the study of adsorption in HSE06+D4 (starting from r²SCAN+rVV10's structures) gives the (0001) surface plane of Cu4S3I [P3m1] (slab: large) an adsorption energy E_ads of CO calculated using HSE06 with the D4 dispersion correction of -0.72 eV. r²SCAN+rVV10 gives Sm4Cu5P7 [I-42m] a crystal density of 6.81 g cm⁻³, a formation energy with respect to competing phases of 72 meV per atom and a DOS at the Fermi level of 0.15 per eV per atom. HSE06 hybrid DFT gives SrPbBi2TiNb2O12 [I4mm] a calculated band gap Eg of 2.4 eV. PET-MAD predicts that Pd3Sn4 [C2/m] (temperature: 1200) has a max(αa, αb, αc) − min(αa, αb, αc) for 300–1200 K (MD, universal ML potential) of 25.9 ppm/°C. r²SCAN, at 300 K with vibrations gives HgBeS2 [I-42d] an equilibrium volume at 300 K (r2SCAN + phonons) of 19.43 Å³ per atom. a hydrogen-like model (on r²SCAN's band mass) predicts that Al_Si in Ir3Si5 [P21/c] (remark: a hydrogen-like estimate) has a trap depth of the deepest defect level, relative to the nearest band edge of 0.01 eV and an acceptor CTL w.r.t. VBM of 0.01 eV. r²SCAN+rVV10 predicts that SrBi2 [P21/m] has an E_form of -0.7 eV/atom. r²SCAN+rVV10 predicts that NaDySe2 [R-3m] has an elongation of the Wulff polyhedron of 1, a degree of flatness of the equilibrium particle shape of 1.17, a percentage area of the main crystallographic form in the equilibrium habit of 81 %, a Wulff-averaged surface energy of 0.58 J m⁻², an energy of formation of a 5 nm nanocrystal of -1.867 eV/atom and a Wulff shape sphericity Ψ of 0.84. r2SCAN meta-GGA gives ScP [F-43m] a V/N of 26 Å³ per atom. Measurements on ScP (Fm-3m) find a volume of 18.74 Å³/atom (diffraction). r2SCAN meta-GGA predicts that face-centered cubic Pt (no spin) has a crystal density of 21.18 g cm⁻³, an atomization energy per atom of 5.68 eV/atom and a DOS at the Fermi level of 1.916 per eV per atom. As measured, Pt (Fm-3m) has a cohesive energy of 565.7 kJ/mol (enthalpy of atomisation). As measured, Pt (native platinum, Fm-3m) has a density of 21.45 g/cm³. r2SCAN meta-GGA gives the (001) surface plane of TiPd2Cu [Pmmn] a workfunction of 4.7 eV. the study of doping limits (r²SCAN+rVV10, against HSE06's band edges) gives sulvanite-type Cu3TaTe4 an n-type doping limit below the CBM of 0.245 eV and a Fermi-level limit for hole doping, measured upward from the top of the valence band of -0.29 eV. r2SCAN meta-GGA predicts that HfTe [P-6m2] (remark: with most of the surface rearranged) has a Wulff-averaged surface energy of 0.80 J m⁻², a percentage area of the main crystallographic form in the equilibrium habit of 85 %, a degree of flatness of the equilibrium particle shape of 1, an elongation of the Wulff polyhedron of 1.77, a Wulff shape sphericity Ψ of 0.89 and an energy of formation of a 5 nm nanocrystal of -0.610 eV/atom. G0W0 with spin-orbit coupling gives InSiTe3 [P-31m] a calculated band gap Eg of 0.9 eV. r2SCAN meta-GGA predicts that the (101) surface plane of rutile-type RuO2 has a surface energy σ of 1.6 J m⁻². r2SCAN meta-GGA predicts that the (130) surface plane of Hf3AlN [Cmcm] has a workfunction of 3.9 eV. r²SCAN+U predicts that Fe7Ti3O15 [Cc] has a calculated band gap Eg of 0.9 eV. r²SCAN+D4 predicts that Bi2Sb2Te3Se3 [R3m] has a crystal density of 6.81 g cm⁻³ and a formation energy with respect to competing phases of 2 meV per atom. HSE06 hybrid DFT gives kesterite Ag2ZnSiSe4 a calculated band gap Eg of 2.0 eV. r2SCAN meta-GGA gives Hf5Zn3 [P4/mmm] an E_form of -0.2 eV/atom. HSE06 hybrid DFT predicts that Li4Sr3P4 [Immm] has a calculated band gap Eg of 0.8 eV. r2SCAN meta-GGA gives the (102) surface plane of AgCuInGaTe4 [I-4] a surface energy σ of 0.3 J m⁻². HSE06 hybrid DFT predicts that CuHgInTe3 [Cm] has an E_form of -0.4 eV/atom. HSE06 hybrid DFT gives BiInS [Pnma] a calculated direct band gap of 1.29 eV and a calculated fundamental gap including spin–orbit effects of 0.56 eV. r2SCAN meta-GGA gives Ca3Fe3N5 [P-1] a crystal density of 4.07 g cm⁻³, a formation energy with respect to competing phases of -60 meV per atom and an atomization energy per atom of 4.75 eV/atom. r2SCAN meta-GGA gives the (21-32) surface plane of Ti3MoIr2 [P-3m1] a workfunction of 3.8 eV. r2SCAN meta-GGA predicts that TcCo2Ga8 [Cmmm] has a shear modulus of 55 GPa and an E of 143 GPa. HSE06 hybrid DFT predicts that Cu2GeTe2S [Imm2] has a calculated band gap Eg of 0.0 eV. r2SCAN meta-GGA predicts that Ti2ZnN [P63/mmc] has a shear modulus of 103 GPa and an E of 252 GPa. r²SCAN+U predicts that the (11-20) surface plane of LiNbO3-type MnTiO3 has an energy of adsorption of NH3 at a metal or metalloid ion site of -1.14 eV. r²SCAN+rVV10 predicts that Ac2SnTe [I41/amd] has a crystal density of 7.48 g cm⁻³, a formation energy with respect to competing phases of -16 meV per atom, an atomization energy per atom of 4.82 eV/atom and a DOS at the Fermi level of 0.14 per eV per atom. r²SCAN+rVV10 predicts that K5Bi4 [C2/m] has a shear modulus of 9 GPa and an E of 22 GPa.